Simulation summary

Compound, Symmetry, Case, Functional, Calculated electronic band gap [eV], measured
BiSc3S6, Pnma, -, HSE, 2.26, -
Zr3PtC, Pnma, -, r²SCAN, 0.00, -
Sn3WO6, C2/c, -, DD-RSH-CAM with spin-orbit coupling, 3.44, -
Sc5Te4, I4/m, non-spin-polarized, r2SCAN+rVV10, 0.00, -
MgZn4Se5, P3m1, -, HSE, 2.51, -
Ca4Bi6O13, Amm2, -, HSE, 2.97, "band gap = 2.82 eV (powder, diffuse reflectance)"
Na3Zn2O4, Pnnm, -, HSE, 0.00, -
CdSe, Fm-3m, start: HSE06, GW (G₀W₀@HSE06), 0.59, "CdSe (hexagonal, P63mc): band gap = 1.74 eV"
SiAs2Se4, Cm, -, HSE, 0.50, -
VNi5Pt6, Cmmm, -, r²SCAN, 0.00, -
α'-strontium orthosilicate, -, -, DD-r2SCANH with spin-orbit coupling, 8.06, -
RbPt2S3, R-3m, -, HSE, 2.25, -
Ba8Bi16O47S, Cm, -, HSE, 2.15, -
Sc5AsSe4, R-3m, -, r²SCAN, 0.00, -
Ag16In15AsSe16S16, C2, -, HSEsol, 1.12, -
ordered MgTe0.8Se0.2, P3m1, -, HSE, 2.71, -